First-principles data

Crystal & Space group & experiment & Method & Volume [Å³ per atom] \\
\hline
Cu (copper) & - & volume 11.81 Å³/atom (diffraction) & MEAM (force field) & 11.8 \\
hexagonal InScS3 & No. 194 & - & DFT-PBE & 23.5 \\
tetragonal LuNi2B2C (lutetium nickel borocarbide) & No. 139 & - & DFT-PBE & 10.6 \\
monoclinic Ta5Nb & No. 10 & - & DFT-PBEsol & 17.7 \\
CuPt-ordered InGaAs2 & No. 160 & - & DFT-PBE & 27.0 \\
orthorhombic RuCoNiSi6 & No. 44 & - & DFT-PBE & 13.7 \\
InGaP2 & P3m1 & - & DFT-PBE & 23.6 \\
monoclinic Rb2KF3 & No. 15 & - & DFT-PBEsol & 21.0 \\
monoclinic BiSbTe3 & No. 8 & - & PBE+D3(BJ) & 32.6 \\
rhombohedral TaCu & No. 166 & - & MACE-MPA-0 (machine-learned potential) & 15.3 \\
zinc-blende mercury sulfide & - & volume 25.05 Å³/atom (diffraction) & SevenNet-0 (machine-learned potential) & 27.1 \\
Ba2SrCaTi4O12 & I4/mmm & - & rigid-ion Morse (force field) & 12.3 \\
MgZnGeO4 & Imma & - & SevenNet-0 (machine-learned potential) & 10.6 \\
monoclinic Ta6Mo & No. 12 & - & PET-OMat-S (machine-learned potential) & 17.9 \\
orthorhombic Ga4AlP5 & No. 44 & - & SevenNet-l3i5 (machine-learned potential) & 20.8 \\
monoclinic In2Al5 & No. 12 & - & DFT (LDA) & 18.8 \\
rhombohedral Ba4HfO6 & No. 167 & - & DFT-PBEsol & 18.0 \\
HfZrZn2 & P4mm & - & DFT-PBE & 18.7 \\
monoclinic Mg3ZnSe4 & No. 8 & - & PET-OMAD-S (machine-learned potential) & 25.2 \\
monoclinic SnGeO4 & No. 14 & - & DFT-PBEsol & 9.9 \\
monoclinic HfVSe4 & No. 10 & - & PBE+D3(BJ) & 21.5 \\
hcp zirconium & - & volume 23.28 Å³/atom (diffraction) & DFT (LDA) & 21.8 \\
WMoO6 & Pmn21 & - & rev-vdW-DF2 & 12.7 \\
MgSiAs2 & Pna21 & - & PET-OMAD-S (machine-learned potential) & 23.5 \\
tetragonal LaMnFeGe2 & No. 119 & - & MACE-MPA-0 (machine-learned potential) & 18.2 \\
geikielite (MgTiO3) & R-3 & volume 10.25 Å³/atom (diffraction) & DFT (LDA) & 10.0 \\
rhombohedral Pd4Sb4Te3Se & No. 146 & - & PET-MAD-S 1.6 (machine-learned potential) & 23.6 \\
CdHgSe2 & P3m1 & - & PET-OMat-S (machine-learned potential) & 30.4 \\
MgO (magnesium oxide) & - & volume 9.35 Å³/atom (300 K, diffraction) & DFT-PBEsol & 9.3 \\
SbGe2 & P2 & - & DFT-PBEsol & 21.6 \\
CuAu-I AlGaAs2 & - & - & SCAN & 22.8 \\
monoclinic BiSbS3 & No. 8 & - & MACE-MPA-0+D3(BJ) (machine-learned potential) & 24.2 \\